Computed values

monoclinic Mo4SeTe7 (Pm), uniaxially strained by +0.5% along [100] | PBE+D3(BJ) | a 6.344 angstrom | b lattice parameter 3.418 angstrom | c 13.15 angstrom | theoretical density 7.944 g/cm3 | mean distance to the closest neighbouring atom 2.677 angstrom | minimum first-shell coordination distance d_min of Se 2.516 angstrom
rhombohedral InCr3O6 (R3) | PBE+U | a 5.215 angstrom | c 13.97 angstrom
hexagonal Fe2SSe (P-6m2) | DFT (PBEsol) | a 3.363 angstrom | c 5.176 angstrom | theoretical density 7.294 g/cm3 | mean distance to the closest neighbouring atom 2.305 angstrom | minimum first-shell coordination distance d_min of S 2.275 angstrom | maximum first-shell bond length around sulfur 2.275 angstrom
monoclinic Ga2Al2GeO8 (C2/m), uniaxially strained by -0.5% along [010] | DFT (PBEsol) | a 11.96 angstrom | b lattice parameter 2.940 angstrom | c 9.307 angstrom | theoretical density 4.883 g/cm3 | mean distance to the closest neighbouring atom 1.846 angstrom | minimum first-shell coordination distance d_min of Ge 1.847 angstrom
trigonal Cd3HgZn2Se6 (P3m1), +1.5% equibiaxial strain in (0001) | DFT (PBE) | a 4.327 angstrom | c 20.89 angstrom | theoretical density 5.599 g/cm3 | mean distance to the closest neighbouring atom 2.597 angstrom | minimum first-shell coordination distance d_min of Hg 2.693 angstrom | maximum first-shell bond length around mercury 2.704 angstrom
orthorhombic Cd2Zn6SeS5Te2 (Cmm2), +2% equibiaxial strain in (001) | DFT (PBE) | a 8.329 angstrom | b lattice parameter 8.354 angstrom | c 11.31 angstrom | theoretical density 4.692 g/cm3 | mean distance to the closest neighbouring atom 2.470 angstrom | minimum first-shell coordination distance d_min of Cd 2.576 angstrom
HfSSe, sheet | DFT (PBE) | a 3.706 angstrom | b lattice parameter 6.407 angstrom | mean distance to the closest neighbouring atom 2.595 angstrom | thickness excluding van der Waals radii 3.235 angstrom
tetragonal perovskite lead(II) titanate, +1.6% equibiaxial strain in (001) | DFT (PBEsol) | a 3.937 angstrom | c 4.048 angstrom | theoretical density 8.022 g/cm3 | mean distance to the closest neighbouring atom 2.016 angstrom | minimum first-shell coordination distance d_min of Pb 2.530 angstrom | maximum first-shell bond length around lead 2.812 angstrom [expt.: unstrained PbTiO3 (P4mm): density 7.9 g/cm³ (single crystal); unstrained PbTiO3 (tetragonal perovskite, P4mm): a = 3.905 Å (293 K)]
SrCuVF7 (C2) | PBE+U | a 10.53 angstrom | b lattice parameter 9.572 angstrom | c 5.837 angstrom | lattice angle β of the conventional cell 115.5 °
trigonal Si3Ge2Sn (P3m1), uniaxially strained by +2% along [1-100] | DFT (PBE) | a 4.114 angstrom | c 9.986 angstrom | theoretical density 4.002 g/cm3 | mean distance to the closest neighbouring atom 2.454 angstrom | minimum first-shell coordination distance d_min of Ge 2.405 angstrom | maximum first-shell bond length around germanium 2.586 angstrom
KBiS2 (R-3m) | DFT (PBE) | a 4.158 angstrom | c 22.34 angstrom | theoretical density 4.649 g/cm3 | mean distance to the closest neighbouring atom 2.959 angstrom [expt.: a = 4.13, c = 22.095 Å (293 K, synchrotron powder diffraction)]
tetragonal Ti2Ag (I4/mmm), at a pressure of 1.5 GPa | DFT (PBEsol) | a 2.878 angstrom | theoretical density 6.892 g/cm3 | mean distance to the closest neighbouring atom 2.797 angstrom | mean bond length between the Ti site and its 12 nearest neighbours 2.837 angstrom [expt.: Ti2Ag (MoSi2 type (C11b), I4/mmm) at ambient pressure: a = 2.96, c = 11.85 Å (converted to the accepted unit cell)]
ZrSiO4 (I41/amd) | DFT (PBE) | a 6.679 angstrom | c 6.025 angstrom | theoretical density 4.531 g/cm3 | mean distance to the closest neighbouring atom 1.725 angstrom | minimum first-shell coordination distance d_min of Si 1.639 angstrom | maximum first-shell bond length around silicon 1.639 angstrom [expt.: a = 6.6, c = 5.98 Å (zircon, single crystal, high (undamaged) zircon), density 4.7 g/cm³ (zircon, mineral)]
ScInGa2O6 (R3), -0.75% biaxial strain in the (0001) plane | DFT (PBE) | a 5.214 angstrom | c 14.31 angstrom | theoretical density 5.846 g/cm3 | mean distance to the closest neighbouring atom 1.993 angstrom | minimum first-shell coordination distance d_min of Sc 2.059 angstrom | maximum first-shell bond length around scandium 2.220 angstrom
monoclinic Li4CuCoO4 (P2/m), +1% equibiaxial strain in (001) | DFT (PBE) | a 5.336 angstrom | b lattice parameter 2.840 angstrom | c 6.641 angstrom | theoretical density 3.676 g/cm3 | mean distance to the closest neighbouring atom 1.952 angstrom | minimum first-shell coordination distance d_min of Co 1.905 angstrom
rhombohedral Al2PAs (R3m), +2% equibiaxial strain in (0001) | DFT (PBEsol) | a 4.020 angstrom | c 19.11 angstrom | theoretical density 2.977 g/cm3 | mean distance to the closest neighbouring atom 2.409 angstrom | minimum first-shell coordination distance d_min of P 2.373 angstrom | maximum first-shell bond length around phosphorus 2.429 angstrom